Calculated properties

Crystal & Symmetry & Case & Functional & Remark & Result & measured \\
\hline
(111)-oriented tetragonal ZnSnBi2 surface & I-42d & - & r²SCAN+rVV10 & - & specific surface energy 0.57 J/m² & - \\
orthorhombic Sr2Si & - & - & r²SCAN with the gap of HSE06, with independent particles & - & highest principal refractive index n_max (λ → ∞) 3.53; Wemple–DiDomenico oscillator energy 2.4 eV & - \\
2H-NbS2 & P63/mmc & - & rev-vdW-DF2 & - & enthalpy of formation -1.13 eV per atom & NbS2 (phase not stated): formation enthalpy -356 kJ/mol (298.15 K) \\
MgFeGe2O6 & C2/c & - & HSE06, on the structure from r²SCAN+U, of the electrons alone, at long wavelengths & - & Δn 0.046; index of refraction (n) 1.845 & - \\
orthorhombic SnWO4 & Pna2_1 & - & r²SCAN, of the electrons alone, at long wavelengths & - & Δn 0.246; index of refraction (n) 2.526 & - \\
tetragonal ZnBeTe2 & I-42d & temperature: 300 & PBEsol & - & κL in the highest-conductivity direction (BTE, PBEsol, 300 K) 17.39 W/mK; average lattice thermal conductivity of the isotopically pure crystal at 300 K (BTE, PBEsol) 17.81 W/mK; proportion of heat-carrying phonon scattering caused by 4-phonon interactions at 300 K (Peierls-Boltzmann equation, DFT-PBEsol) 10.8 %; PBEsol BTE phonon MFP at 50% thermal conductivity accumulation at 300 K 264.1 nm; κ_lat (a axis, 300 K, PBEsol BTE) 17.39 W/mK; lattice thermal conductivity along the b axis at 300 K from the Boltzmann transport equation with PBEsol 17.39 W/mK & - \\
orthorhombic CdAlSbSe & Pmn2_1 & temperature: 300 & r²SCAN+rVV10 & - & lattice thermal conductivity along the most conductive direction at 300 K (BTE, r2SCAN) 7.67 W/mK; average lattice thermal conductivity κL at 300 K without isotope scattering (Boltzmann transport equation, r2SCAN) 6.28 W/mK; 4-phonon to total scattering rate ratio for heat-carrying modes (phonon BTE, r2SCAN, 300 K) 17.0 %; phonon MFP at 50% of cumulative κL at 300 K from the Boltzmann transport equation with r2SCAN 168.1 nm; r2SCAN phonon thermal conductivity in the a direction at 300 K from Boltzmann transport theory 7.67 W/mK; lattice thermal conductivity along the b axis at 300 K (BTE, r2SCAN) 4.78 W/mK & - \\
rocksalt CaO & Fm-3m & - & r²SCAN+rVV10 & - & enthalpy of formation -3.29 eV per atom & formation enthalpy -152 kcal/mol (heat of oxidation per mole of metal) \\
BaTeO3 & P21/m & - & HSE06 & without LO-TO splitting & maximum zone-center phonon frequency (no LO-TO splitting) 769 cm⁻¹ & highest zone-centre phonon 750 cm⁻¹ (infrared absorption) \\
B20 RuSi & - & - & Boltzmann equation in r²SCAN & - & κL,max/κL,min at 300 K (r2SCAN, BTE) 1.00; κ_lat along the lowest-conductivity axis (T = 300 K, BTE, r²SCAN) 16.02 W/mK; mean fractional phonon linewidth ⟨Γ/ω⟩ at T = 300 K from r²SCAN 0.7 %; lattice thermal conductivity (κxx + κyy + κzz)/3 at 300 K (r2SCAN, BTE) 16.02 W/mK & - \\
(11-1)-oriented monoclinic GdPdSi3 surface & P2/m & - & r²SCAN+rVV10 & - & specific surface energy 1.49 J/m² & - \\
Ca3GeO & Pnma & - & r²SCAN & - & density 3.32 g/cm3; energy relative to the most stable decomposition products -21 meV per atom; E_coh per atom 4.34 eV per atom & - \\
tetragonal Ba2PdGa7 & P4mm & - & r²SCAN & - & average volume per atom 22.2 Å³/atom & - \\
tetragonal Sc2AgSi2 & P4/mbm & - & isotropic Eliashberg theory in r²SCAN & - & Tc (isotropic Migdal–Eliashberg) 0.4 K & - \\
monoclinic TlIn5S7 & P2_1/m & temperature: 900, bands: hse06, doping: 19 & Boltzmann transport at a constant relaxation time (r²SCAN's bands fitted to HSE06's, with spin-orbit coupling) & - & Seebeck coefficient at 900 K and an electron concentration of 10¹⁹ cm⁻³ in the constant relaxation time approximation -418 μV/K; transport effective mass at an electron density of 10¹⁹ cm⁻³ and 900 K 0.53 m₀; Nv*K* for 10¹⁹ electrons/cm³ at T = 900 K 2.0; power factor S²σ at optimal electron doping at 900 K for a relaxation time of 10 fs 32.4 μW/(cm K²); peak thermoelectric power factor (PF) for electrons along the most favorable axis at 900 K with a constant relaxation time of 10 fs 56.2 μW/(cm K²); ratio of the maximum n-type power factor along the best axis to the worst-axis power factor at the same carrier concentration and 900 K 9.6 & - \\
rhombohedral Fe5Ir3 & R-3m & - & r²SCAN+rVV10 & - & enthalpy of formation -0.03 eV per atom & - \\
orthorhombic HfTi3N4 & Cmmm & - & r²SCAN & - & phonon-limited resistivity at 300 K along the most conductive direction (r2SCAN) 22.18 micro-ohm cm & - \\
W3MoS8 & P-6m2 & - & r²SCAN+rVV10 & - & enthalpy of formation -0.94 eV per atom & - \\
monoclinic LiGe3SbTe5 & Cm & - & r²SCAN & - & average volume per atom 28.2 Å³/atom & - \\
(010)-oriented orthorhombic P2O5 surface & Fdd2 & - & r²SCAN & - & specific surface energy 0.87 J/m² & - \\
Sb2TeS2 & C2/m & - & Boltzmann equation in r²SCAN+rVV10 & - & wave-like tunneling fraction of the lattice thermal conductivity at 300 K from the Boltzmann transport equation with r2SCAN 18.69 %; mean ratio of phonon line width to phonon frequency at 300 K (DFT-BTE, r2SCAN) 7.97 %; lattice thermal conductivity (κxx + κyy + κzz)/3 at 300 K (r2SCAN, BTE) 1.05 W/mK & - \\
orthorhombic CaMgFe2Ti4O12 & Immm & double counting: following, bands: pbesol, kelvin: 600, wavelength: 633 & PBEsol+DMFT at 600 K with no U on the anions & - & paramagnetic-phase gap from DMFT optics 0.6 eV; R(633 nm) from DMFT 22 %; DMFT-calculated linear absorption coefficient for 633 nm light 8.0 per μm; threshold energy hν for an absorption coefficient of 5 per μm (insulator, DMFT) 1.4 eV; DMFT-calculated solar absorptivity of the insulator at a film thickness of 200 nm 64 % & - \\
tetragonal Cu4TiTe4 & I-42m & - & r²SCAN, Reuss's bound at 300 K & - & BR (300 K, r2SCAN) 53.0 GPa & - \\
tetragonal Bi2O2Se & I4/mmm & - & DD-r²SCANH with spin-orbit coupling & - & lowest direct band-to-band transition energy minus band gap in DD-r2SCANH 0.85 eV & - \\
trigonal ZnSnN2 & P3m1 & - & HSE06 & - & average volume per atom 12.1 Å³/atom & - \\
spinel Y2MgTe4 & - & - & ensemble Monte Carlo (on r²SCAN's valleys corrected by HSE06) & - & transient electron drift velocity averaged over the initial 50 nm at 100 kV/cm 1.27 10⁷ cm/s; v_drift (electrons, F = 100 kV/cm) 1.06 10⁷ cm/s & - \\
rhombohedral Mn2FeCr3O8 & R-3m & - & r²SCAN+U & - & calculated min. direct gap 2.14 eV & - \\
orthorhombic TlPb2Se3 & Immm & - & r²SCAN+rVV10 & - & incompressibility 50 GPa & - \\
monoclinic CdGa4Sb4Se & Cm & - & r²SCAN & - & average volume per atom 28.9 Å³/atom & - \\
orthorhombic VNiSi & Pnma & - & r²SCAN & - & enthalpy of formation -0.62 eV per atom & - \\
hexagonal TiP & P6_3/mmc & - & r²SCAN & - & r2SCAN resistivity of a square wire of width 8 nm at 300 K, including any spin-orbit correction 43.7 micro-ohm cm; Drude relaxation time at 300 K (r2SCAN, with any spin-orbit correction) 21.6 fs; phonon contribution to the electrical resistivity at 77 K (Ziman formula) 2.12 micro-ohm cm; plasma frequency (r2SCAN, with any SOC correction) 2.86 eV; temperature coefficient of the phonon-limited resistivity at 300 K (r2SCAN, with any spin-orbit correction) 0.414 % per K; resistivity along the most resistive direction divided by that along the least resistive (r²SCAN, any spin-orbit correction included) 1.44 & - \\
orthorhombic CaAgAs & Pnma & - & HSE06 & - & calculated band gap Eg 0.33 eV & - \\